Formula	Space group	Method	Result	observed
RuIr₃O₈	No. 65	SevenNet-l3i5 (machine-learned potential)	Voigt–Reuss–Hill shear modulus 76.86 GPa; modulus of elasticity (Hill average) 209.6 GPa	-
RuNiSi₂	No. 31	DFT-PBEsol	Voigt–Reuss–Hill shear modulus 119.3 GPa; modulus of elasticity (Hill average) 301.5 GPa; Poisson's ratio (Hill) 0.264; speed of sound (longitudinal, polycrystalline) 7.235 km s⁻¹; transverse sound velocity v_t of the polycrystalline aggregate 4.098 km s⁻¹; Debye temperature derived from elastic moduli 582.7 K	-
magnesium metasilicate	No. 12	MACE-MPA-0 (machine-learned potential)	Voigt–Reuss–Hill shear modulus 57.37 GPa; modulus of elasticity (Hill average) 154.7 GPa; Poisson's ratio (Hill) 0.348; speed of sound (longitudinal, polycrystalline) 8.348 km s⁻¹; transverse sound velocity v_t of the polycrystalline aggregate 4.029 km s⁻¹; Debye temperature derived from elastic moduli 638.1 K	MgSiO3 (Pbca): Poisson's ratio 0.215 (295 K, Voigt-Reuss-Hill average of measured elastic constants); MgSiO3 (Pnma): shear modulus 172.9 GPa (polycrystal, Brillouin scattering); MgSiO3 (enstatite, Pbca): Debye temperature 731 K (298 K, from elastic constants, from room-temperature elastic moduli); MgSiO3 (perovskite, Pnma): longitudinal speed of sound 10.86 km/s (298 K, ultrasonic), transverse speed of sound 6.69 km/s (298 K); MgSiO3 (phase not stated): Young's modulus 90 GPa (ceramic)
CoNiGeSi	No. 26	MACE-MPA-0 (machine-learned potential)	Voigt–Reuss–Hill shear modulus 65.93 GPa; modulus of elasticity (Hill average) 173.8 GPa; Poisson's ratio (Hill) 0.318; speed of sound (longitudinal, polycrystalline) 5.870 km s⁻¹; transverse sound velocity v_t of the polycrystalline aggregate 3.035 km s⁻¹; Debye temperature derived from elastic moduli 434.0 K	-